DFT results

Formula & Space group & Case & Method & Mean atomic volume [Å³/atom] & lab value \\
\hline
SrCaAuAg & F-43m & - & PET-OMat-S (machine-learned potential) & 27.2 & - \\
RhPtNi2Ge2 & P4mm & - & r2SCAN & 13.2 & - \\
SiH4 (monosilane) & C2/c & at 8 GPa & rVV10 & 8.0 & - \\
KNa2P & Pmmn & -0.75% biaxial strain in the (001) plane & r2SCAN & 27.8 & - \\
rhombohedral BiAlO3 & R3c & - & rSCAN & 11.0 & - \\
Cu2SiS3 & Imm2 & - & LDA & 16.7 & - \\
MgZrN2 & I41/amd & - & PBEsol & 11.3 & - \\
MnSc2S2Se2 & P1 & - & r2SCAN & 27.2 & - \\
VRh2Ir & P4/mmm & - & r2SCAN & 13.6 & - \\
Ga3Al3TeSe2S3 & P31m & -1% biaxial strain in the (0001) plane & r2SCAN+D3(BJ) & 23.9 & - \\
SrCaSi & F-43m & - & LDA & 31.7 & SrCaSi (Pnma): volume = 30.63 Å³/atom (diffraction) \\
ordered Ge3.5Si2.5C & R3m & - & SevenNet-l3i5 (machine-learned potential) & 19.0 & - \\
ordered KYSe0.5S1.5 & Cm & - & vdW-DF2 & 28.6 & - \\
BaRhCu2 & R3m & - & PET-MAD-S 1.6 (machine-learned potential) & 21.5 & - \\
Sc4AsSe3 & Cmmm & - & r2SCAN & 20.5 & - \\
MnRh2Al3 & P4/mmm & +3% biaxial strain in the (110) plane & PBEsol & 13.4 & - \\
La4NiGa3 & Pmm2 & - & HSE06 & 26.7 & - \\
V5WN6 & P-62m & - & r2SCAN & 8.8 & - \\
Ti2PtAl3 & R-3m & - & HSE06 & 15.5 & - \\
ScHfZnIn & P4mm & - & r2SCAN & 19.9 & - \\
La2AgIn3 & P3m1 & at 1.5 GPa & WC & 26.2 & - \\
A15 trivanadium silicide & - & -3% uniaxial strain along [110] & AM05 & 12.5 & unstrained V3Si (Pm-3n): volume = 13.03 Å³/atom (diffraction) \\
ordered Ba2SnSe0.5S3.5 & P1 & - & r2SCAN & 30.8 & - \\
Sc6AsPS4 & C2/m & - & r2SCAN & 18.4 & - \\